First-principles data

compound & space group & system & functional & remark & top zone-centre optical mode [cm^-1] & lab value \\
\hline
In2Al2PSb3 & Pmm2 & - & PET-OMat-S (machine-learned potential) & without LO-TO splitting & 335 & - \\
SiSe$_2$ & Ibam, No. 72 & 4 GPa & r²SCAN+D3(BJ) & without LO-TO splitting & 518 & SiSe2 (bulk chain structure of edge-sharing tetrahedra, Ibam) at ambient pressure: highest zone-centre phonon 515 cm⁻¹ (Raman) \\
Cu$_4$IrNb & F$\bar{4}$3m, No. 216 & - & MACE-MPA-0 (machine-learned potential) & without LO-TO splitting & 329 & - \\
SnTeH$_2$ & R$\bar{3}$m, No. 166 & - & rev-vdW-DF2 & without LO-TO splitting & 1022 & - \\
ZrMo2S8 & C2/m & - & rVV10 & without LO-TO splitting & 466 & - \\
Ga$_2$In$_4$As$_3$Sb$_3$ & P3m1, No. 156 & under uniaxial strain of +1% in the [1$\bar{1}$00] direction, other dimensions fixed & PBEsol & without LO-TO splitting & 239 & - \\
Bi2O2Se & I4/mmm & +0.5% uniaxial strain along [100] & PBEsol & without LO-TO splitting & 430 & - \\
ZnNi$_2$Y & P6$_3$/mmc, No. 194 & - & SevenNet-0 (machine-learned potential) & without LO-TO splitting & 203 & - \\
Ga3As2Sb & Pmn21 & - & PBEsol & without LO-TO splitting & 260 & - \\
beta-Co$_2$As$_2$O$_7$ & - & 15 GPa & r²SCAN & doubtful: the cells may be in different spin or electronic states, so their differences needn't come from the stated change; without LO-TO splitting & 1067 & - \\
Zn$_3$Cd$_4$Se$_7$ & R3m, No. 160 & - & r²SCAN & without LO-TO splitting & 235 & - \\
Ag$_3$SO$_4$F & P$\bar{4}$3m, No. 215 & - & SevenNet-0 (machine-learned potential) & without LO-TO splitting & 965 & - \\
Rb2PbCd2Te4 & C2/m & - & r²SCAN & without LO-TO splitting & 161 & - \\
1T-NbTe$_2$ & - & under uniaxial strain of -1.5% in the [1$\bar{1}$00] direction, other dimensions fixed & rVV10 & without LO-TO splitting & 247 & unstrained NbTe2 (monoclinic distorted 1T, C2/m): highest zone-centre phonon 254.1 cm⁻¹ (Raman spectroscopy) \\
La2CdO2 & I4/mmm & - & PET-OMat-S (machine-learned potential) & without LO-TO splitting & 368 & - \\
HgZn$_2$AgMg$_2$ & C2/m, No. 12 & (001)-plane biaxial strain: +1.5% & PET-OMat-S (machine-learned potential) & without LO-TO splitting & 234 & - \\
TiPdGe & P-62m & +1% uniaxial strain along [11-20] & PET-OMat-S (machine-learned potential) & without LO-TO splitting & 243 & - \\
A15 Cr$_3$Ge & - & (001)-plane biaxial strain: -1% & HSE06 & without LO-TO splitting & 356 & - \\
SnAg$_2$In$_2$Sb & P4mm, No. 99 & - & r²SCAN & without LO-TO splitting & 127 & - \\
TlAgSe$_2$ & R$\bar{3}$m, No. 166 & +2.4% biaxial strain in (11$\bar{2}$0), no Poisson relaxation & r²SCAN & without LO-TO splitting & 113 & - \\
Ga2AlP2As & P-3m1 & - & PBEsol & without LO-TO splitting & 275 & - \\
Sn$_2$InAg & P4/mmm, No. 123 & under +4.5% shear between [100] and [001] & HSE06 & without LO-TO splitting & 106 & - \\
Al$_3$In$_2$As$_2$Sb$_3$ & R3m, No. 160 & (0001)-plane biaxial strain: -4.5% & HSE06 & without LO-TO splitting & 380 & - \\
Ag$_2$SrP$_2$ & I4/mmm, No. 139 & - & SevenNet-0 (machine-learned potential) & without LO-TO splitting & 385 & - \\
Cs2SrH4 & I4/mmm & - & PET-MAD-S 1.6+D3(BJ) (machine-learned potential) & without LO-TO splitting & 1110 & - \\
AgCuAl2 & P63mc & - & HSE06 & without LO-TO splitting & 305 & - \\
PbHf$_3$ & Pm$\bar{3}$m, No. 221 & - & HISS & without LO-TO splitting & 138 & - \\
KN3 & R-3m & - & PET-OMAD-S (machine-learned potential) & without LO-TO splitting & 2140 & KN3 (I4/mcm): highest zone-centre phonon 2002 cm⁻¹ (infrared) \\
CaS$_2$ & I4/mcm, No. 140 & - & LDA & without LO-TO splitting & 483 & - \\
HgNb$_3$ & Pm$\bar{3}$n, No. 223 & - & SevenNet-0 (machine-learned potential) & without LO-TO splitting & 171 & - \\
TiO & P$\bar{6}$2m, No. 189 & - & r²SCAN & without LO-TO splitting & 590 & - \\
Sr$_2$PI & P$\bar{3}$m1, No. 164 & - & PET-OMat-S (machine-learned potential) & without LO-TO splitting & 232 & - \\